Simulation summary

Crystal & Space group & Theory & Remark & Result & experiment \\
\hline
trigonal nickel diselenide & P$\bar{3}$m1 & r²SCAN+rVV10 & - & states at the Fermi level 0.43 per eV per atom & - \\
monoclinic SrAuScSe$_{3}$ & P2$_{1}$/m & DFT (r2SCAN) & - & mean Bader charge (Sr) 1.52 e; mean Bader charge (Au) -0.16 e; mean Bader charge (Sc) 1.81 e; mean Bader charge (Se) -1.06 e & - \\
monoclinic C$_{5}$H$_{3}$AgBrNO$_{3}$S & C2/c & r²SCAN+rVV10 & - & field gradient Vzz (S) -0.70 ×10²¹ V/m²; field gradient's asymmetry (S) 0.04; quadrupole coupling size (S) 1.18 MHz; highest NQR line (S) 0.591 MHz; field gradient Vzz (Br) 76.3 ×10²¹ V/m²; field gradient's asymmetry (Br) 0.14 & - \\
tetragonal Sr$_{4}$BiSbO & I4mm & r²SCAN+rVV10 shifted to the HSE06 gap & - & refractive index at 589 nm (across c) 3.34; refractive index at 589 nm (along c) 3.22 & - \\
CsV3F9 & P6/mmm & DFT (r2SCAN) & - & mean spins with what they induce (V) 2.33 μB & - \\
tetragonal YPd$_{6}$In & P4/mmm & DFT (r2SCAN) & - & permittivity at 633 nm (ε1) 6.1; permittivity at 633 nm (ε2) 25 & - \\
monoclinic Na$_{2}$AgOsCl$_{8}$ & P2/m & r²SCAN+rVV10 & - & sizes of spin moments (with spin-orbit coupling, Os) 1.29 μB & - \\
tetragonal Pt$_{4}$Au$_{5}$ & I4/mmm & DFT (r2SCAN) & metallic, and in good metals electrons carry most of the heat & bulk over shear modulus 6.02; longitudinal sound speed 3.50 km/s; transverse sound speed 1.29 km/s; mean sound speed 1.47 km/s; Debye temperature 172 K; minimum lattice thermal conductivity 0.52 W/(m K) & - \\
hexagonal MgNi & P6$_{3}$/mmc & DFT (r2SCAN) & - & interband ε2 (0.5 eV) 93; interband ε2 (0.75 eV) 42; interband ε2 (1 eV) 30; interband ε2 (1.25 eV) 27; interband ε2 (1.5 eV) 26; interband ε2 (2 eV) 14 & - \\
monoclinic C$_{8}$H$_{8}$CuN$_{10}$O$_{4}$ & P2$_{1}$/c & r²SCAN+rVV10 & - & electrons per atom (filled shells, Cu 3d) 9.2; band centre from the valence band top (filled shells, Cu 3d) -2.08 eV; electrons per atom (filled shells, C 2p) 2.5; band centre from the valence band top (filled shells, C 2p) -4.64 eV; electrons per atom (filled shells, O 2p) 4.4; band centre from the valence band top (filled shells, O 2p) -3.62 eV & - \\
monoclinic RbPb$_{3}$Br$_{7}$ & C2/m & r²SCAN+rVV10 shifted to the HSE06 gap & - & refractive index at 589 nm (along c) 2.25; refractive index at 589 nm (perpendicular to the bc plane) 2.28; refractive index at 589 nm (along b) 2.42 & - \\
orthorhombic ScRhGa$_{2}$ & Cmcm & DFT (r2SCAN) & - & plasma frequency 4.91 eV; rms Fermi velocity 5.20 ×10⁵ m/s; resistivity times mean free path 11.2 ×10⁻¹⁶ Ω m²; lowest plasma frequency 4.65 eV; highest plasma frequency 5.39 eV; resistivity times mean free path along best axis 9.50 ×10⁻¹⁶ Ω m² & - \\
tetragonal LaAgNb$_{2}$O$_{7}$ & I$\bar{4}$m2 & r²SCAN + SOC & - & valence spin splitting 22 meV; valence spin splitting coefficient α 0.17 eV Å; conduction spin splitting 0.00 meV & - \\
hexagonal cesium nickel fluoride & P6$_{3}$/mmc & hybrid DFT (HSE06) & - & sizes of the largest moments within atomic spheres (Ni) 1.75 μB & ordered moment 2.26 μB (for Ni, neutron diffraction) \\
C15H9NO2 & P-1 & r²SCAN+rVV10 & - & calculated band gap 0.97 eV & - \\
tetragonal BiAlCrO$_{6}$ & P4$_{2}$nm & DFT (r2SCAN) & - & elastic constant (C11) 274 GPa; elastic constant (C12) 172 GPa; elastic constant (C13) 148 GPa; elastic constant (C33) 418 GPa; elastic constant (C44) 66.6 GPa; elastic constant (C66) 204 GPa & - \\
orthorhombic LaRuC$_{2}$ & Amm2 & DFT (r2SCAN) & - & resistivity times mean free path along worst axis 150 ×10⁻¹⁶ Ω m² & - \\
monoclinic Y$_{2}$Bi$_{2}$O$_{7}$ & Cm & r²SCAN + SOC & - & valence spin splitting 5 meV; valence spin splitting coefficient α 0.08 eV Å; conduction spin splitting 11 meV & - \\
perovskite potassium zinc fluoride & - & DFT (r2SCAN) & - & energy above hull 0.0 meV/atom; cohesive energy 3.83 eV/atom; density 4.05 g/cm³ & density 4.024 g/cm³ (cubic perovskite, 295 K, X-ray density) \\
orthorhombic Sr$_{2}$CuZnGa$_{2}$ & Ibam & DFT (r2SCAN) & - & unscreened plasma energy of free electrons 3.76 eV; least unscreened plasma energy over polarisations 1.51 eV; lowest plasmon 11.21 eV; plasmonic quality −ε1/ε2 at 633 nm 0.16; sunlight absorbed by an opaque piece 41 %; daylight through a 10 nm film 25 % & - \\
ZrSnSe2 & R-3m & r²SCAN+rVV10 & - & mean Bader charge (Zr) 1.86 e; mean Bader charge (Sn) 0.34 e; mean Bader charge (Se) -1.10 e & - \\
Rb2Y2SnS6 & C2/m & r²SCAN+rVV10 & - & distance to the next valence band 0.00 eV & - \\
C7H14ClN10O6Sm & P-1 & r²SCAN+rVV10 & - & elastic constant (C44) 17.9 GPa; elastic constant (C55) 15.2 GPa; elastic constant (C66) 14.1 GPa; elastic constant (C14) -1.9 GPa; elastic constant (C15) -2.0 GPa; elastic constant (C16) 0.4 GPa & - \\
orthorhombic BaCa$_{3}$Rh & Imm2 & DFT (r2SCAN) & - & interband ε2 (0.5 eV) 52; interband ε2 (0.75 eV) 48; interband ε2 (1 eV) 33; interband ε2 (1.25 eV) 18; interband ε2 (1.5 eV) 13; interband ε2 (2 eV) 8.9 & - \\